DFT results

Q: What does r²SCAN give for Ti$_2$NiPt (space group Fm$\bar{3}$m)?
A: The density is 9.91 g/cm³, the cohesive energy is 5.52 eV/atom and the states at Fermi level is 1.25 per eV per atom.

Task: estimate the PBE result for SnPSe$_3$ (space group P2$_1$/c).
Answer: energy of formation -0.3 eV/atom

Task: estimate the PBE result for SnF$_4$ (space group I4/mmm).
Answer: calculated least direct gap 3.52 eV

Task: estimate the r²SCAN result for Gd$_3$Ni$_3$IrGa$_2$ (space group Imma).
Answer: density 10.63 g/cm³, energy above competing phases 79 meV/atom, cohesive energy 4.86 eV/atom and states at Fermi level 0.68 per eV per atom

Task: estimate the r²SCAN result for TaGeAs (space group P4/nmm).
Answer: calculated band gap 0.0 eV

Q: What does r²SCAN give for jadeite-type NaAlGe2O6 (space group C2/c)?
A: The net moment is 0.0 μB/atom.

Q: What does HSE06 give for PdF$_2$ (space group I4$_1$/amd)?
A: The energy of formation is -1.3 eV/atom.
In experiments on PdF2 (phase not stated), the formation enthalpy is -468.6 kJ/mol (298.15 K).

Q: What does r²SCAN give for AgFeCl3 (space group Cmcm)?
A: The largest atomic moment is 3.52 μB, the magnetisation is 0.00 T and the lead of parallel spins over the best other order is -29 meV per magnetic atom.

Q: What does PBE give for ScNi$_4$B (space group P6/mmm)?
A: The volume is 12 Å³/atom.

Task: estimate the r2SCAN+U result for Cs9Ni8O17 (space group P1).
Answer: volume 22 Å³/atom

Task: estimate the a learned potential, on a structure that the potential relaxed and DFT didn't result for NaSi$_2$B$_{12}$O$_5$ (space group C2/m).
Answer: volume by a learned potential, on a structure that it relaxed and DFT didn't 8.88 Å³ per atom, formation energy by a learned potential, on a structure that it relaxed and DFT didn't -1.301 eV per atom and energy above rivals by a learned potential, on a structure that it relaxed and DFT didn't 8 meV per atom

Task: estimate the PBE+U result for Cr$_2$SiO$_4$ (space group P$\bar{1}$).
Answer: volume 12 Å³/atom
As measured, Cr2SiO4 (Fddd) has a volume of 10.89 Å³/atom (diffraction).